DFT results

At the r2SCAN+SOC level, Ni₈Sn [I4/mmm] shows a DOS near EF (about ±0.2 eV) of 1.111 states/eV per atom, a largest single-site spin moment (m_max) of 0.594 μB and a magnitude of the largest atomic orbital magnetic moment of 0.038 μB.
At the DD-RSH-CAM level, cubic BP (-3.6% equibiaxial strain in (111)) shows a calculated band gap Eg of 1.56 eV. When unstrained BP (F-43m) is measured, the band gap is 2.0 eV (300 K).
According to DFT-HSE06, TaFeNiAl [F4̄3m] has a ΔHf of -0.33 eV per atom.
According to SevenNet-l3i5 (machine-learned potential), CdSn₄Se₅ [I4/m] (remark: doubtful: the cell's symmetry or starting geometry may have kept it from a lower structure) has a ΔHf of -0.44 eV per atom.
According to PET-OMat-S (machine-learned potential), Ca₂As [I4/mmm] has an average volume per atom of 27.6 Å³/atom.
At the DFT-r2SCAN level, BeZnS2 [P3m1] (-2% uniaxial strain along [1-100]) shows a strain-induced change in total energy of 2.680 meV atom⁻¹ and a σ_uniaxial (tensile > 0) of -2.417 GPa.
At the GFN1-xTB (tight binding) level, Pb₄SnTe₅ [R3̄m] (-1% equibiaxial strain in (0001)) shows a strain-induced change in total energy of 1.462 meV atom⁻¹ and a mean in-plane stress σ∥ (positive = tensile) of -0.731 GPa.
According to r2SCAN+D3(BJ)-ATM, LuScV₂O₈ [I4̄m2] has an average volume per atom of 12.2 Å³/atom.
At the PET-OMat-S (machine-learned potential) level, TaAl₂W₃ [P4/mmm] shows a Voigt–Reuss–Hill shear modulus of 72.19 GPa, a Hill-averaged Young's modulus of 193.6 GPa, an elastic stiffness coefficient c11 of 250.8 GPa, an elastic stiffness coefficient c12 of 191.8 GPa, an elastic stiffness coefficient c13 of 139.7 GPa and an elastic stiffness coefficient c33 of 391.3 GPa.
According to DFT-HSE06, TaFeCoPb [F4̄3m] has a ΔHf of 0.29 eV per atom.
According to PET-OMat-S (machine-learned potential), wurtzite MgSe [P6₃mc] (-4.5% equibiaxial strain in (101̄0)) has a strain-induced change in total energy of 21.77 meV atom⁻¹ and a mean in-plane stress σ∥ (positive = tensile) of -2.879 GPa.
At the DFT-HSE06 level, TiW₄ [R3̄m] (constrained to the TiTa₄ lattice) shows a DOS near EF (about ±0.2 eV) of 0.498 states/eV per atom.
According to r2SCAN+SOC, Ag3Rh [P63/mmc] has an average volume per atom of 16.3 Å³/atom.
According to SOGGA, pyrite-type SnO₂ [Pa3̄] has a calculated band gap Eg of 0.85 eV. When SnO2 (P42/mnm) is measured, the band gap is 3.7 eV (n-type).
According to DFT-PBEsol, KIrTe₂ [P3̄m1] has a lowest zone-centre optic mode frequency (negative when imaginary) of 89.86 1/cm.
At the DFT-HSE06 level, Pt6SnPb5 [R32] shows a DOS near EF (about ±0.4 eV) of 0.360 states/eV per atom, an ω_max(Γ) of the simulation cell of 173.8 1/cm and a formation energy referenced to the P63/mmc phases of PtSn and PtPb of 0.721 meV atom⁻¹.
At the AM05+U level, Cs₂NiF₅ [P4/mmm] ([001] axis strained uniaxially by -3.6%) shows a calculated band gap Eg of 2.60 eV.
At the HISS level, Ti2CoAl3 [P4/mmm] shows an average volume per atom of 14.3 Å³/atom.
At the DFT-PBEsol level, Pd3Ni3CuAu2In3 [P-1] shows a shear sound speed (polycrystalline) of 2.257 km/s and a Debye temperature derived from elastic moduli of 306.8 K.
According to DFT (LDA), La2Sc4InGa5 [I4/mmm] (remark: doubtful: it includes the strain energy of another functional's geometry) has a formation energy referenced to the P4/mmm phases of LaSc₂In₃ and LaSc₂Ga₃ of 12.37 meV atom⁻¹.
At the SevenNet-0 (machine-learned potential) level, Rb₂YScSeS₃ [Pm] shows a Voigt–Reuss–Hill shear modulus of 22.93 GPa, a Hill-averaged Young's modulus of 58.29 GPa, an ω_max(Γ) of the simulation cell of 263.5 1/cm, a formation energy referenced to the P2/m phases of Rb₂YScSe₄ and Rb₂YScS₄ of 1.243 meV atom⁻¹, a ν (Hill average) of 0.271 and a longitudinal acoustic velocity (polycrystalline average) of 4.468 km/s.
According to DFT-PBEsol, CsN2 [I4/mmm] has an average volume per atom of 24.8 Å³/atom.
According to DFT-PBEsol, MnFe₂Co [R3̄m] (remark: doubtful) has an average volume per atom of 10.3 Å³/atom.
According to MACE-MPA-0 (machine-learned potential), Co₂Al₂Si [P3̄m1] ([0001] axis strained uniaxially by -2%) has a strain-induced change in total energy of 4.848 meV atom⁻¹ and a σ_uniaxial (tensile > 0) of -6.060 GPa.